[PBEsol] rhombohedral LaAlO3 (R-3c), +2% biaxial strain in the (11-20) plane: lowest optical phonon at the zone centre (negative if imaginary) = -60.40 cm⁻¹, mean electronic relative permittivity = 4.753, long-wavelength refractive index (mean over directions) = 2.180; vs experiment: unstrained LaAlO3 (R-3c): refractive index 2 (single crystal, at 611 nm); unstrained LaAlO3 (perovskite, R-3c): electronic permittivity 4.51 (single crystal, FTIR reflectivity with factorized TO-LO fit)
[PET-OMat-S+D3(BJ) (machine-learned potential)] WMoS2Te2 (P3m1): lowest optical phonon at the zone centre (negative if imaginary) = 30.93 cm⁻¹
[PET-OMAD-S (machine-learned potential)] PdIn2Si2 (P-3m1): lowest optical phonon at the zone centre (negative if imaginary) = 44.58 cm⁻¹
[GFN1-xTB (tight binding)] cubic BAs (F-43m), -2.4% biaxial strain in the (001) plane, other dimensions held: lowest optical phonon at the zone centre (negative if imaginary) = 749.2 cm⁻¹
[PET-OMAD-S+D3(BJ) (machine-learned potential)] AgInCl4 (C2/m), -0.75% biaxial strain in the (100) plane: lowest optical phonon at the zone centre (negative if imaginary) = 37.48 cm⁻¹
[PBE+D3(BJ)] hexagonal ScNbTe₄ (P6̄m2): lowest optical phonon at the zone centre (negative if imaginary) = 23.13 cm⁻¹
[SevenNet-l3i5 (machine-learned potential)] tetragonal CaZn₅O₆ (P4̄m2): lowest optical phonon at the zone centre (negative if imaginary) = 50.84 cm⁻¹
[PBEsol] cubic Ca₂La (Fd3̄m): lowest optical phonon at the zone centre (negative if imaginary) = -32.54 cm⁻¹
[LDA] trigonal Rb₂PdC₂ (P3̄m1): lowest optical phonon at the zone centre (negative if imaginary) = 39.64 cm⁻¹
[r2SCAN+rVV10] WMoS2Se2 (P3m1), +2% biaxial strain in the (0001) plane: lowest optical phonon at the zone centre (negative if imaginary) = 15.73 cm⁻¹
[PBEsol+D3(BJ)] rhombohedral Na₂HCl (R3̄m), (101̄0) plane strained biaxially by -0.5%: lowest optical phonon at the zone centre (negative if imaginary) = 152.7 cm⁻¹
[PBEsol] trigonal ZnCdHgSe₃ (P3m1): lowest optical phonon at the zone centre (negative if imaginary) = 23.66 cm⁻¹
[PBE] SnSe, free-standing 2D crystal, both in-plane lattice constants changed by +4.8%: lowest optical phonon at the zone centre (negative if imaginary) = 48.42 cm⁻¹
[PET-OMat-S (machine-learned potential)] hexagonal CaTiGa₄ (P6/mmm): lowest optical phonon at the zone centre (negative if imaginary) = -39.52 cm⁻¹
[PBEsol] trigonal GaAlP₂ (P3m1): lowest optical phonon at the zone centre (negative if imaginary) = 67.93 cm⁻¹, mean electronic relative permittivity = 9.420, long-wavelength refractive index (mean over directions) = 3.069
[LDA] ZrS₂, free-standing 2D crystal, in-plane uniaxial ε = +4.8%, ⊥ shortest lattice translation, other dimensions kept constant: lowest optical phonon at the zone centre (negative if imaginary) = 141.2 cm⁻¹
[PBEsol] monoclinic InNbO₂S₂ (P2₁): lowest optical phonon at the zone centre (negative if imaginary) = 66.61 cm⁻¹, mean electronic relative permittivity = 9.277, long-wavelength refractive index (mean over directions) = 3.046
[PET-OMat-S (machine-learned potential)] tetragonal Pt₅InAs (P4/mmm): lowest optical phonon at the zone centre (negative if imaginary) = 60.90 cm⁻¹
[MACE-MPA-0 (machine-learned potential)] hexagonal Nb₅C₆ (P6₃/mcm): lowest optical phonon at the zone centre (negative if imaginary) = 106.5 cm⁻¹
[LDA] cubic CeO₂: lowest optical phonon at the zone centre (negative if imaginary) = 295.6 cm⁻¹
[PET-MAD-S 1.6+D3(BJ) (machine-learned potential)] YAlN2 (R-3m): lowest optical phonon at the zone centre (negative if imaginary) = 184.1 cm⁻¹
[rev-vdW-DF2] orthorhombic AlB₃N₃P (Imm2): lowest optical phonon at the zone centre (negative if imaginary) = -147.2 cm⁻¹
[PBEsol] Fe2SeS (P-6m2), on the lattice of Ti2SeS: lowest optical phonon at the zone centre (negative if imaginary) = 72.24 cm⁻¹
[PBEsol] anduoite (RuAs₂), (001) plane strained biaxially by +2.4%: lowest optical phonon at the zone centre (negative if imaginary) = 124.1 cm⁻¹
[PBE] stishovite (SiO₂) (P4₂/mnm), at 6 GPa: lowest optical phonon at the zone centre (negative if imaginary) = 215.8 cm⁻¹, mean electronic relative permittivity = 3.439; vs experiment: SiO2 (amorphous) at ambient pressure: electronic permittivity 2.15 (high-frequency dielectric constant)
[PBE+D3] tetragonal CdHgSe₂ (P4̄m2), using the CdHgS₂ cell parameters: lowest optical phonon at the zone centre (negative if imaginary) = -47.28 cm⁻¹
[PBEsol] hexagonal GaN: lowest optical phonon at the zone centre (negative if imaginary) = 153.3 cm⁻¹
[PBEsol] GaAl2 (P-3m1), -2.4% biaxial strain in the (0001) plane (remark: doubtful: the k-mesh, or the interpolation on it, may be too coarse): lowest optical phonon at the zone centre (negative if imaginary) = 60.33 cm⁻¹
[PET-OMAD-S (machine-learned potential)] rhombohedral LiInO₂ (R3̄m), [0001] axis strained uniaxially by +0.75%: lowest optical phonon at the zone centre (negative if imaginary) = 108.1 cm⁻¹
[SevenNet-0 (machine-learned potential)] Cu2InAlO4 (C2/m), +1% biaxial strain in the (001) plane: lowest optical phonon at the zone centre (negative if imaginary) = 100.5 cm⁻¹
[PBEsol] tetragonal YPd₂Si₂ (I4/mmm): lowest optical phonon at the zone centre (negative if imaginary) = 110.4 cm⁻¹
[SevenNet-l3i5 (machine-learned potential)] tetragonal Sr₂HfPbO₆ (P4/mmm): lowest optical phonon at the zone centre (negative if imaginary) = -77.23 cm⁻¹